Computed values

With HSE06, we obtain for tetragonal Al2SbP in P-4m2 an average volume per atom of 24.6 Å^3/atom.
With r²SCAN, we obtain for trigonal ScRbGeBr6 in P312 a calculated energy gap of 3.03 eV.
Calculations on C substituting for N (site 3 of 3) in Ga8N3P3Sb2 in P1 (1 in 6) with HSE06 yield a density of electronic states g(E) within roughly 0.4 eV on either side of the Fermi level of 0.052 states/eV per atom.
Calculations on hexagonal MnBaCO3F2 in P63/m with GAM yield a largest atomic spin magnetic moment of 4.576 μB.
Calculations on Ga incorporated on the In sublattice (GaIn) (next to 2 In, 6 La and 4 Rh) in monoclinic In3Rh2La2 in C2/m (8.33% Ga doping) with optB86b-vdW yield a density of electronic states g(E) within roughly 0.4 eV on either side of the Fermi level of 0.648 states/eV per atom.
With r²SCAN, we obtain for Ge substituting for B (site 1 of 4) in InAlB4N6 in P3m1 (25% Ge) a lattice parameter a of 2.864 angstrom, a cell parameter along the c axis of 15.18 angstrom, a mean shortest interatomic distance from the doping site of 1.703 angstrom and a ΔV/V (per-atom volumes) of 11.63 %.
Calculations on Fe3CoNi in P4mm with EAM (force field) (remark: without LO-TO splitting) yield a highest Γ-point phonon frequency of 294 cm^-1.
Calculations on In incorporated on the Cd sublattice (InCd) in rhombohedral Zn3Cd2O5 in R-3m (1/8 substitution) with LDA (remark: doubtful: it includes the strain energy of another functional's geometry) yield a substitution energy of -0.51 eV.
Experimentally, bulk MoB (α, I41/amd) has a band gap of 0 eV (metallic, no gap). With r²SCAN, we obtain for tetragonal MoB(100) (thickness t = 6.2 Å) a calculated energy gap of 0.00 eV.
Calculations on tetragonal Sc4YN5(100) in I4/m (thickness t = 14.4 Å) with rev-vdW-DF2 (remark: doubtful: it includes the strain energy of another functional's geometry) yield a surface energy σ of 1.82 J/m².
When CuAl0.5Ga0.5O2 (alloy, R-3m) is measured, the band gap is 2.84 eV (optical absorption). Calculations on orthorhombic AlGaCu2O4 in Pmma with evGW0@r2SCAN yield a calculated largest eigenvalue gap in the neighborhood of the Fermi level of 2.969 eV and a calculated electronic gap between occupied and empty levels of 2.969 eV.
With r²SCAN, we obtain for cubic MoNaF6(001) in Fm-3m (thickness t = 12.5 Å) a total magnetic moment per atom of 0.12 μ_B/atom.
Calculations on monoclinic PdLa in P21/m with PBEsol yield a K0 of 75 GPa.
Calculations on tetragonal Sn3NiSr in I4mm with HSE06 yield a density of electronic states g(E) within roughly 0.4 eV on either side of the Fermi level of 0.284 states/eV per atom.
Calculations on tetragonal PtCo3 in I4/mmm with PBEsol yield a lattice parameter a of 3.607 angstrom, a cell parameter along the c axis of 14.43 angstrom, a density ρ of 13.15 g/cm^3, an average nearest-neighbor distance of 2.549 angstrom and a closest atom–atom distance of 2.549 angstrom.
Calculations on rhombohedral SrI2 in R-3m with r2SCAN+D4 yield a conduction-band effective mass of 0.66 m0.
Calculations on monoclinic Sn2Te5(100) in C2/m (thickness t = 5.8 Å) with HISS yield a calculated lowest direct bandgap of 1.764 eV.
Calculations on Pd incorporated on the Al sublattice (PdAl) in tetragonal Al2Ru in I4/mmm (25% Pd doping) with PBEsol+DMFT yield a max. long-lived d moment (PM state) of 0.159 μB and a largest unscreened (instantaneous) d-shell local moment of 1.416 μB.
Calculations on a neutral vacant Zn site (VZn) in orthorhombic ZnK2Po2 in Ibam (30-atom cell, μi = μi(pure element)) with HSE06 (remark: doubtful: it includes the strain energy of another functional's geometry) yield a defect formation enthalpy ΔHf of 2.08 eV.
With HSE06, we obtain for P incorporated on the Ge sublattice (PGe) in half-Heusler NiZrGe (1/8 substitution) a calculated largest eigenvalue gap in the neighborhood of the Fermi level of 0.769 eV and a calculated electronic gap between occupied and empty levels of 0.000 eV.
With PBEsol, we obtain for a neutral Nb vacancy in Ti2NbSn in P4/mmm (32-atom cell) a density of electronic states g(E) within roughly 0.4 eV on either side of the Fermi level of 0.861 states/eV per atom.
With HSE06, we obtain for tetragonal Co5Mn(110) in P4/mmm (thickness t = 5.2 Å) a total magnetic moment per atom of 2.23 μ_B/atom.
With SG4, we obtain for Ga incorporated on the Si sublattice (GaSi) in tetragonal Mo2YSi2C in P4/mmm (1/16 substitution) a density of electronic states g(E) within roughly 0.4 eV on either side of the Fermi level of 0.535 states/eV per atom.
With HSE06, we obtain for Chevrel-phase Mo6SrSe8 a density of electronic states g(E) within roughly 0.4 eV on either side of the Fermi level of 0.318 states/eV per atom.